DFT results

Pb2TiSnO6 (space group Pmm2, orthorhombic), (001) in-plane biaxial strain of -2.4% by GGA-PBEsol -> lattice constant a 3.902 Å, lattice constant b 7.738 Å, lattice constant c 4.413 Å, density 8.438 g/cm³, mean distance to the nearest neighbour 2.033 Å, shortest distance from O to its first shell of neighbours 1.749 Å
Er2GeFe2S7 (space group P-421m, tetragonal) by GGA-PBE -> lattice constant a 9.259 Å, lattice constant c 6.076 Å
1T-PtSe2 (space group P-3m1), -0.75% biaxial strain in the (0001) plane by PBE+D3(BJ) -> lattice constant a 3.743 Å, lattice constant c 4.868 Å, density 9.924 g/cm³, mean distance to the nearest neighbour 2.520 Å, shortest distance from Pt to its first shell of neighbours 2.520 Å, longest distance from Pt to its first shell of neighbours 2.520 Å [expt.: unstrained PtSe2 (CdI2 type, P-3m1): a = 3.73, c = 5.07 Å (X-ray diffraction); unstrained PtSe2 (P-3m1): density = 9.53 g/cm³]
PbO (space group Pmn21, orthorhombic) by rev-vdW-DF2 -> lattice constant a 3.528 Å, lattice constant b 6.056 Å, density 9.718 g/cm³, mean distance to the nearest neighbour 2.250 Å, shortest distance from O to its first shell of neighbours 2.250 Å [expt.: PbO (phase not stated): density = 9.3 g/cm³]
Na2TaSbO6 (space group Fm-3m, cubic), at p = 12 GPa by GGA-PBEsol -> lattice constant a 7.725 Å, density 6.408 g/cm³, mean distance to the nearest neighbour 2.090 Å, mean distance from the Sb site to its 6 nearest neighbours 1.929 Å
HfZr2N3 (space group I4/mmm, tetragonal), -0.8% uniaxial strain parallel to [001] by GGA-PBEsol -> lattice constant a 3.210 Å, lattice constant c 13.49 Å, density 9.624 g/cm³, mean distance to the nearest neighbour 2.232 Å, shortest distance from Hf to its first shell of neighbours 2.195 Å, longest distance from Hf to its first shell of neighbours 2.270 Å
Y3GeN3O2 (space group Fmm2, orthorhombic) by r²SCAN -> lattice constant a 9.123 Å, lattice constant b 11.08 Å, lattice constant c 8.966 Å, density 6.056 g/cm³, mean distance to the nearest neighbour 2.053 Å, shortest distance from Y to its first shell of neighbours 2.225 Å
LaCrGe3 (space group P63/mmc, hexagonal) by GGA-PBEsol -> lattice constant a 6.125 Å, lattice constant c 5.652 Å, density 7.392 g/cm³, mean distance to the nearest neighbour 2.592 Å [expt.: a = 6.176, c = 5.745 Å (295 K, neutron powder diffraction)]
SnGeSi (space group C2/m, monoclinic) by GGA-PBEsol -> lattice constant a 13.79 Å, lattice constant b 4.118 Å, lattice constant c 5.892 Å, density 4.809 g/cm³, mean distance to the nearest neighbour 2.463 Å, β of the conventional cell 115.1 °
Cd2STe (space group P3m1, trigonal), (0001) in-plane biaxial strain of +2% by GGA-PBEsol -> lattice constant a 4.433 Å, lattice constant c 7.020 Å, density 5.343 g/cm³, mean distance to the nearest neighbour 2.613 Å, shortest distance from Te to its first shell of neighbours 2.770 Å, longest distance from Te to its first shell of neighbours 2.819 Å
In5P4Sb (space group R3m, rhombohedral), (0001) in-plane biaxial strain of -3% by GGA-PBEsol -> lattice constant a 4.114 Å, lattice constant c 53.30 Å, density 5.226 g/cm³, mean distance to the nearest neighbour 2.546 Å, shortest distance from P to its first shell of neighbours 2.517 Å, longest distance from P to its first shell of neighbours 2.551 Å
SiGe (space group Cm, monoclinic), +3% uniaxial strain parallel to [100] by GGA-PBEsol -> lattice constant a 11.26 Å, lattice constant b 3.900 Å, lattice constant c 12.85 Å, density 3.556 g/cm³, mean distance to the nearest neighbour 2.406 Å, shortest distance from Ge to its first shell of neighbours 2.400 Å
Co4GeSi3 (space group R3), +1.5% biaxial strain in the (0001) plane by r²SCAN -> lattice constant a 6.348 Å, lattice constant c 7.631 Å, density 7.345 g/cm³, mean distance to the nearest neighbour 2.309 Å, shortest distance from Ge to its first shell of neighbours 2.326 Å, longest distance from Ge to its first shell of neighbours 2.787 Å
LiTiPt2 (space group Fm-3m, cubic) by GGA-PBE -> lattice constant a 6.158 Å, density 12.66 g/cm³, mean distance to the nearest neighbour 2.666 Å
Sc6InN7 (space group R-3m, rhombohedral) by GGA-PBEsol -> lattice constant a 3.183 Å, lattice constant c 54.26 Å, density 5.051 g/cm³, mean distance to the nearest neighbour 2.239 Å
Zr2Ga3Al3 (space group I-4m2, tetragonal), (001) in-plane biaxial strain of -1.6% by GGA-PBEsol -> lattice constant a 3.906 Å, lattice constant c 17.21 Å, density 5.978 g/cm³, mean distance to the nearest neighbour 2.764 Å, shortest distance from Al to its first shell of neighbours 2.762 Å, longest distance from Al to its first shell of neighbours 2.998 Å
CoNi3Si4 (space group R3, rhombohedral) by GGA-PBEsol -> lattice constant a 6.292 Å, lattice constant c 7.650 Å, density 6.598 g/cm³, mean distance to the nearest neighbour 2.330 Å, shortest distance from Ni to its first shell of neighbours 2.340 Å, longest distance from Ni to its first shell of neighbours 2.749 Å
SrTaNb2O6 (space group Amm2), -1.6% uniaxial strain along [001] by LDA -> lattice constant a 2.901 Å, lattice constant b 11.70 Å, lattice constant c 7.177 Å, density 7.505 g/cm³, mean distance to the nearest neighbour 2.028 Å, shortest distance from Nb to its first shell of neighbours 1.917 Å
Sc2In3Al3N8 (space group Cmm2) by GGA-PBE -> lattice constant a 6.747 Å, lattice constant b 6.760 Å, lattice constant c 9.473 Å, density 4.822 g/cm³, mean distance to the nearest neighbour 2.017 Å, shortest distance from In to its first shell of neighbours 2.164 Å
AuTlAsCl (space group P3m1, trigonal), at p = 2 GPa by rev-vdW-DF2 -> lattice constant a 4.257 Å, lattice constant c 7.316 Å, density 7.401 g/cm³, mean distance to the nearest neighbour 2.658 Å
SnSi3C2Ge2 (space group Amm2, orthorhombic), at p = 1.5 GPa by GGA-PBEsol -> lattice constant a 3.783 Å, lattice constant b 6.331 Å, lattice constant c 10.73 Å, density 4.809 g/cm³, mean distance to the nearest neighbour 2.060 Å, shortest distance from Si to its first shell of neighbours 1.878 Å
RbFeF4 (space group P4/mmm, tetragonal), (001) in-plane biaxial strain of +2% by r²SCAN -> lattice constant a 3.960 Å, lattice constant c 6.348 Å, density 3.624 g/cm³, mean distance to the nearest neighbour 2.110 Å, shortest distance from Rb to its first shell of neighbours 3.089 Å, longest distance from Rb to its first shell of neighbours 3.089 Å
IrPtGe2 (space group Pmn21, orthorhombic), (001) in-plane biaxial strain of +1.6% by r²SCAN -> lattice constant a 3.741 Å, lattice constant b 5.640 Å, lattice constant c 6.138 Å, density 13.66 g/cm³, mean distance to the nearest neighbour 2.479 Å, shortest distance from Ir to its first shell of neighbours 2.493 Å
Pb3Si5C4 (space group P3m1, trigonal), at p = 8 GPa by GGA-PBEsol -> lattice constant a 3.268 Å, lattice constant c 20.37 Å, density 7.139 g/cm³, mean distance to the nearest neighbour 2.031 Å, shortest distance from C to its first shell of neighbours 1.619 Å, longest distance from C to its first shell of neighbours 1.823 Å